Computed values

CaSeS in Cc | LDA | enthalpy of formation -1.41 eV atom⁻¹
plattnerite (PbO2) | PBE | lowest q = 0 optical phonon frequency ν_opt (minus sign if imaginary) 38.66 cm-1
TaNbP2 in Imm2, +2% biaxial strain in the (001) plane | rev-vdW-DF2 | lowest q = 0 optical phonon frequency ν_opt (minus sign if imaginary) 147.5 cm-1
TiPtSe4 in P2/m, at 8 GPa | r²SCAN+D3(BJ) | average volume per atom 19.1 Å^3/atom
CdSnO3 in Cm, +2% biaxial strain in the (100) plane | MACE-MPA-0 (machine-learned potential) | average volume per atom 13.5 Å^3/atom
GeSi2O6 in C222 | PBE (remark: doubtful) | mean Ge-site bond distance (CN = 4) 1.744 Å
GaAl2N3 in P3m1, +1% biaxial strain in the (0001) plane | PET-OMAD-S (machine-learned potential) | average volume per atom 10.9 Å^3/atom
4H-Ge in P63/mmc | PBEsol | a-axis lattice constant 4.007 Å | cell parameter along the c axis 13.14 Å | mass per unit volume 5.283 g/cm3 | average distance from each atom to its closest neighbor 2.452 Å [measured: a = 3.99, c = 13.107 Å (4-layer polytype, powder X-ray diffraction refinement); Ge (diamond cubic, Fd-3m): density = 5.36 g/cm³]
Y2ScAlO6 in P-6m2 | PBE | enthalpy of formation -3.39 eV atom⁻¹
CdCu3SnSiO8 in R3m | r²SCAN+D3(BJ)-ATM (remark: doubtful) | directionally averaged hole effective mass (harmonic mean) 2.634 mₑ
CoAg2Cu in R3m, -3% uniaxial strain along [0001] | TPSS | electronic density of states near the Fermi level (within about 0.2 eV) 0.622 states/eV per atom | average electron speed at the Fermi level 4.552 10⁵ m/s | spin polarization near E_F -52.60 % | highest spin moment of any atom 1.785 μ_B
GeSi2N4 in Pm | PBE | directionally averaged hole effective mass (harmonic mean) 1.227 mₑ
elpasolite Cs2LiYCl6 in Fm-3m, +1% uniaxial strain along [110] | optB88-vdW | average volume per atom 28.7 Å^3/atom [measured: unstrained Cs2LiYCl6 (Fm-3m): volume = 28.82 Å³/atom (diffraction)]
TaTe2, freestanding sheet | PBEsol | electronic density of states near the Fermi level (within about 0.2 eV) 1.003 states/eV per atom | mean in-plane stiffness (2D Young's modulus) 67.44 N/m
ZrVC2 in R-3m, -3.6% uniaxial strain along [11-20] | PBE | average volume per atom 10.7 Å^3/atom
TiV2W3N6 in Imm2, -1.5% uniaxial strain along [001] | r²SCAN | electronic density of states near the Fermi level (within about 0.4 eV) 0.356 states/eV per atom | E_strained − E_unstrained 4.312 meV per atom | applied uniaxial stress (σ > 0 for tension) -9.376 GPa